Calculations on Fe2CoNiB4 (Amm2) (+1% biaxial (010) strain at constant perpendicular cell length) with r2SCAN meta-GGA yield a total magnetic moment per atom of 0.24 μB/atom.

Calculations on Hf2Re3Fe (R-3m) with optPBE-vdW yield a total magnetic moment per atom of 0.37 μB/atom.

Calculations on KLaSn2O6 (I-42m) (-2% biaxial strain in the (001) plane) with MACE-MPA-0 (machine-learned potential) yield a strain energy of 8.750 meV atom⁻¹ and a half-trace of the in-plane stress tensor (compression negative) of -5.336 GPa.

With rev-vdW-DF2, we obtain for HfPt2S2Se4 (P3m1) (P = 1 GPa) a theoretical energy band gap of 0.00 eV.

With DFT (PBEsol), we obtain for PtAl4Ga (P4/mmm) a mean density of states in a window of roughly ±0.2 eV centred on EF of 0.262 states/eV per atom.

Calculations on NaMgYI6 (P312) (lattice parameters set to NaMgBiI6 values) with DFT (PBEsol) yield a K0 of 14 GPa.

Calculations on CuAgHgSiS4 (I-4) with DFT-LDA yield a ΔEf of -0.47 eV atom⁻¹.

Calculations on Hf2ZrNi4As4 (I-42m) with r2SCAN meta-GGA yield a volume per atom of 17.2 Å³ per atom.

Calculations on AgCdHgBSe4 (I-4) (+2% strain applied along the [100] axis) with HSE06 hybrid DFT yield a theoretical energy band gap of 0.87 eV.

Calculations on FePt2Ni (P4/mmm) (-1.5% isotropic strain within the (001) plane) with HISS yield a theoretical energy band gap of 0.00 eV.

Calculations on RuAl4Ni5 (P3m1) with PET-OMat-S (machine-learned potential) yield a C44 of 16.70 GPa, a Poisson's ratio νH in the Hill approximation of 0.381, a speed of sound (longitudinal, polycrystalline) of 5.212 km s⁻¹, a transverse sound velocity vt of the polycrystalline aggregate of 2.284 km s⁻¹ and a Debye temperature from elastic constants of 326.5 K.

Calculations on Ni5CuAl4 (P4/mmm) with r2SCAN meta-GGA yield a modulus of rigidity (Hill average) of 61.49 GPa, a modulus of elasticity (Hill average) of 165.6 GPa, a C11 of 200.0 GPa, a C12 of 181.2 GPa, a C13 of 155.2 GPa and a C33 of 235.4 GPa.

Experiment gives MgS (Fm-3m) a volume of 17.61 Å³/atom (diffraction). With DFT (PBEsol), we obtain for magnesium monosulfide (P6_3mc) a volume per atom of 22.5 Å³ per atom.

With evGW0@r²SCAN, we obtain for SiH8 (I-4m2) (P = 1 GPa) a theoretical energy band gap of 11.20 eV.

Calculations on Y3AlO6 (R3) (P = 12 GPa) with r2SCAN meta-GGA (remark: doubtful) yield a mh* (harmonic average over directions) of 1.247 mₑ.

Calculations on MgLi2SiTe4 (I-42m) with PET-OMat-S+D3(BJ) (machine-learned potential) yield a K0 of 33 GPa.

Calculations on Ga4BPAs4 (Imm2) with GW (G0W0@HSE06) yield a theoretical minimum vertical band gap of 1.123 eV.

Calculations on HfZr2NiSi4 (Pm) (-1.5% isotropic strain within the (010) plane) with r2SCAN meta-GGA yield a volume per atom of 16.3 Å³ per atom.

Calculations on YGaSnSi (P4/mmm) (+1% isotropic strain within the (110) plane) with r2SCAN meta-GGA yield a lattice parameter along the a axis of 4.321 Å, a c lattice constant of 9.189 Å, a ρ of 5.913 g/cc, an average nearest-neighbour interatomic distance of 2.896 Å, a minimum first-shell distance around Sn of 3.030 Å and a first-shell Sn bond distance (max.) of 3.557 Å.

With r2SCAN meta-GGA, we obtain for Sr2NiPdS4 (C2/m) a ΔEf of -1.38 eV atom⁻¹.

Calculations on Sb2S2Te (I4/mmm) with HSEsol yield a theoretical energy band gap of 0.00 eV.

Calculations on Co4Al3Ge (Pmmm) (-2% strain applied along the [001] axis) with DFT (PBEsol) yield a first-shell Al bond distance (max.) of 2.951 Å and a mean lateral strain ε_lat of 0.899 %.

Calculations on PtSTe (F-43m) with HSEsol yield a theoretical energy band gap of 1.06 eV.

With r2SCAN meta-GGA, we obtain for LiYbRhSb (F-43m) a mean density of states in a window of roughly ±0.2 eV centred on EF of 2.098 states/eV per atom, an average Fermi velocity of 0.986 10⁵ m/s, a degree of spin polarisation around EF of -77.94 % and a maximum spin magnetic moment on a single atom of 0.378 μB.

With DFT (PBEsol), we obtain for ZrMnPt2 (P4/mmm) (on the lattice of ZrMnRh2) an average nearest-neighbour interatomic distance of 2.722 Å and an average distance from the Pt site to its 12 nearest neighbors of 2.792 Å.

Calculations on TiCoSi (Pnma) (-2.4% isotropic strain within the (001) plane) with DFT (PBEsol) yield a volume per atom of 12.3 Å³ per atom.

With DFT (PBEsol), we obtain for FeCo10Ni (Pmm2) (remark: without LO-TO splitting) a top zone-centre optical mode of 309 cm^-1.

Calculations on VSn2 (P6422) with vdW-DF-cx yield a total magnetic moment per atom of 0.15 μB/atom.

Calculations on ZrMoSn2S8 (C2/m) with DFT (PBEsol) yield a mean density of states in a window of roughly ±0.4 eV centred on EF of 0.456 states/eV per atom.

With vdW-DF3-opt2, we obtain for HfTiFe3P2 (R3m) a theoretical minimum vertical band gap of 0.861 eV.

Experimentally, unstrained FeCo2Ge (full-Heusler, Fm-3m) has a saturation moment per atom of 1.385 μB. With SOGGA, we obtain for Heusler FeCo2Ge (-3% isotropic strain within the (110) plane) a total magnetic moment per atom of 1.29 μB/atom.

With MACE-MPA-0 (machine-learned potential), we obtain for VFeCoGa (P4222) a transverse sound velocity vt of the polycrystalline aggregate of 3.236 km s⁻¹ and a Debye temperature from elastic constants of 472.6 K.